Computed values

When Sn2Ge5Si [Pm, no. 6] (+1.5% strain applied along the [100] axis) is calculated with PBE+D3(BJ), the cell volume per atom is 25.8 A^3/atom.
When Cd2STe [P-4m2, no. 115] is calculated with PBE+D3, the cell volume per atom is 29.8 A^3/atom.
We ran r2SCAN on TiSn3S4Se4 [Cm, no. 8] (-3% strain applied along the [100] axis) and found that its cell volume per atom is 24.4 A^3/atom.
When RuNi2Cu2 [C2/m, no. 12] (-3% (100) biaxial strain) is calculated with CHGNet 0.3.0 (machine-learned potential), the cell volume per atom is 11.7 A^3/atom.
We ran rigid-ion Morse (force field) on ScAlO3 [R32, no. 155] (-1.2% strain applied along the [0001] axis) and found that its cell volume per atom is 10.0 A^3/atom. Measurements on unstrained ScAlO3 (Pnma) find a volume of 9.30 Å³/atom (293 K, diffraction).
We ran MS2 on ZrS [P4/nmm, no. 129] (+2% (100) biaxial strain) and found that its cell volume per atom is 18.1 A^3/atom. When unstrained ZrS (P4/nmm) is measured, the volume is 19.88 Å³/atom (diffraction).
We ran SevenNet-0 (machine-learned potential) on SnSi4Ge5 [I-4m2] and found that its cell volume per atom is 23.2 A^3/atom.
We ran PET-OMat-S (machine-learned potential) on SrAg2BiP [I4mm, no. 107] and found that its cell volume per atom is 24.8 A^3/atom.
We ran PBEsol on Cu2HfVO4 [P4/mmm] (at 8 GPa) and found that its cell volume per atom is 9.7 A^3/atom.
When Ba3WS6 [Fm-3m, no. 225] is calculated with PET-OMat-S (machine-learned potential), the cell volume per atom is 29.6 A^3/atom.
When PbSnO2 [P4mm, no. 99] (+3.6% (001) biaxial strain) is calculated with rev-vdW-DF2, the cell volume per atom is 19.5 A^3/atom.
When GeFe2O4 [I4_1/amd, no. 141] is calculated with PBE+U, the cell volume per atom is 11.1 A^3/atom. Measurements on GeFe2O4 (Fd-3m) find a volume of 10.63 Å³/atom (diffraction).
When rock-salt SnSe is calculated with SevenNet-l3i5 (machine-learned potential), the cell volume per atom is 27.8 A^3/atom. As measured, it has a volume of 27.27 Å³/atom (diffraction).
We ran vdW-DF-C09 on GeSb2Se4 [I-4m2] and found that its cell volume per atom is 26.4 A^3/atom.
We ran LDA on GeVCSn [P3m1, no. 156] and found that its cell volume per atom is 16.7 A^3/atom.
We ran PET-MAD-S 1.6 (machine-learned potential) on PbMgSSe [Pmm2, no. 25] and found that its cell volume per atom is 26.2 A^3/atom.